{"compound": "Si4C2SnGe", "space_group": "Pm", "method": "GFN1-xTB (tight binding)", "B0 [GPa]": 101}
{"compound": "orthorhombic Ga₄Sc₃AlP₈", "space_group": "Fmm2, No. 42", "method": "PET-MAD-S 1.6 (machine-learned potential)", "B0 [GPa]": 75}
{"compound": "trigonal MgSiN₂", "space_group": "P3m1, No. 156", "method": "DFT (PBE)", "B0 [GPa]": 148, "lab value": "MgSiN2 (Pna21): bulk modulus = 184 GPa (powder)"}
{"compound": "rhombohedral Au₆SbAsS₆", "space_group": "R3, No. 146", "method": "SevenNet-l3i5 (machine-learned potential)", "B0 [GPa]": 18}
{"compound": "In2Al3As5", "space_group": "C2", "method": "MACE-MPA-0 (machine-learned potential)", "B0 [GPa]": 67}
{"compound": "tetragonal LiCuIn₄", "space_group": "I422, No. 97", "method": "MACE-MPA-0 (machine-learned potential)", "B0 [GPa]": 42}
{"compound": "orthorhombic ordered Si₀.₅Ge₀.₅", "space_group": "Pmma, No. 51", "method": "GFN1-xTB (tight binding)", "B0 [GPa]": 77}
{"compound": "triclinic CdMg₄ZnO₆", "space_group": "P1, No. 1", "method": "MACE-MPA-0 (machine-learned potential)", "B0 [GPa]": 107}
{"compound": "orthorhombic LiBiSeTe", "space_group": "Pmn2₁, No. 31", "method": "DFT (PBEsol)", "B0 [GPa]": 30}
{"compound": "rhombohedral Sb₂STe₂", "space_group": "R3m, No. 160", "method": "MACE-MPA-0+D3(BJ) (machine-learned potential)", "B0 [GPa]": 47}
{"compound": "trigonal Bi₅SbSe₄Te₅", "space_group": "P3m1, No. 156", "method": "MACE-MPA-0+D3(BJ) (machine-learned potential)", "B0 [GPa]": 37}
{"compound": "hexagonal ZrMoN₂", "space_group": "P6̄m2, No. 187", "method": "DFT (PBEsol)", "B0 [GPa]": 301}
{"compound": "hexagonal TaNb₅N₆", "space_group": "P6̄m2, No. 187", "method": "PET-OMat-S (machine-learned potential)", "B0 [GPa]": 321}
{"compound": "InGaAl6P6As2", "space_group": "Cm", "method": "PET-MAD-S 1.6 (machine-learned potential)", "B0 [GPa]": 74}
{"compound": "orthorhombic PdPtSiGe", "space_group": "Pmc2₁, No. 26", "method": "MACE-MPA-0 (machine-learned potential)", "B0 [GPa]": 144}
{"compound": "Hf6In5", "space_group": "P63/mmc", "method": "SevenNet-0 (machine-learned potential)", "B0 [GPa]": 96}